DFT results

At the r2SCAN+U+rVV10 level, V2WCl7 [C2/m] shows a volume of 22.5 Å³ per atom.

According to r2SCAN, Na4Al3Si3O12Br [P-43n] has a volume of 15.4 Å³ per atom. In the lab, Na4Al3Si3O12Br (P-43n) shows a volume of 15.48 Å³/atom (293 K, diffraction).

At the PBE level, ScCoGa [Pnma, no. 62] shows a volume of 15.6 Å³ per atom.

According to r2SCAN+U+rVV10, Tl3CoCl5 [P222_1, no. 17] has a volume of 26.6 Å³ per atom. In the lab, Tl3CoCl5 (I4/mcm) shows a volume of 28.62 Å³/atom (diffraction).

At the r2SCAN level, Ni3Fe2Te2O12 [R3, no. 146] shows a volume of 10.5 Å³ per atom.

At the r2SCAN level, Os3Ga2Ge3 [P-4n2, no. 118] shows a volume of 15.1 Å³ per atom.

According to r2SCAN+rVV10, CsAsTeO6 [P312] has a volume of 16.5 Å³ per atom.

At the HSE06 level, SiBrF3 [R3m, no. 160] shows a volume of 32.0 Å³ per atom.

According to r2SCAN+D4, YMoN2I2 [P2_1/m, no. 11] has a volume of 25.0 Å³ per atom.

At the r2SCAN+rVV10 level, Cs3SbS2F4 [Cm, no. 8] shows a volume of 27.5 Å³ per atom.

At the r2SCAN level, BaLaNiRuO6 [F-43m, no. 216] shows a volume of 12.4 Å³ per atom.

According to r2SCAN, LiEuP [P6_3/mmc, no. 194] has a volume of 20.6 Å³ per atom.

According to HSE06, LaLuO3 [C2/m, no. 12] has a volume of 14.5 Å³ per atom.

At the r2SCAN+rVV10 level, TlCl [P4/nmm, no. 129] shows a volume of 31.3 Å³ per atom. Measurements on TlCl (Pm-3m) find a volume of 29.68 Å³/atom (diffraction).

At the r2SCAN level, La2Pt2GeSi5 [P4mm] shows a volume of 18.7 Å³ per atom.

According to r2SCAN, LiCr2SbO6 [Pmn2_1, no. 31] has a volume of 10.4 Å³ per atom.

According to r2SCAN, Na5Ni2Sn5As6 [P3m1, no. 156] has a volume of 24.0 Å³ per atom.

According to r2SCAN+rVV10, AuSc2F8 [C2/m, no. 12] has a volume of 17.4 Å³ per atom.

At the r2SCAN+rVV10 level, Fr3AuPb4 [P-4m2, no. 115] shows a volume of 46.1 Å³ per atom.

According to r2SCAN+U, ordered W0.5Mo0.5Cl3 [C2, no. 5] has a volume of 25.9 Å³ per atom.

At the r2SCAN+rVV10 level, Tl2O [P6_3mc, no. 186] shows a volume of 22.6 Å³ per atom. Experiment gives Tl2O (R-3m) a volume of 22.51 Å³/atom (diffraction).

At the PBE level, ordered Cs0.25Rb0.75Au [Pm-3m, no. 221] shows a volume of 46.9 Å³ per atom.

According to r2SCAN+rVV10, LiYCdTe3 [R3m, no. 160] has a volume of 32.4 Å³ per atom.

At the r2SCAN level, NaBF4 [P6_222, no. 180] shows a volume of 13.6 Å³ per atom. When NaBF4 (Cmcm) is measured, the volume is 12.11 Å³/atom (diffraction).

According to r2SCAN+rVV10, LiTaF6 [R-3, no. 148] has a volume of 12.3 Å³ per atom.

According to r2SCAN+U+rVV10, PbMnI4 [P2/m, no. 10] has a volume of 38.2 Å³ per atom.

At the PBE level, Li2Ta2Ir3Al [R3m, no. 160] shows a volume of 14.7 Å³ per atom.

According to r2SCAN, Na11Mn8(PO4)P8 [C2, no. 5] has a volume of 18.2 Å³ per atom.

At the HSE06 level, rock salt KF shows a volume of 19.3 Å³ per atom. Experimentally, KF (Fm-3m) has a volume of 19.11 Å³/atom (diffraction).

At the r2SCAN level, MnC3S [C2/m, no. 12] shows a volume of 15.5 Å³ per atom.

At the r2SCAN level, spinel Sn3N4 [Fd-3m, no. 227] shows a volume of 13.2 Å³ per atom.

At the PBE level, HoTm3O6 [R3] shows a volume of 14.2 Å³ per atom.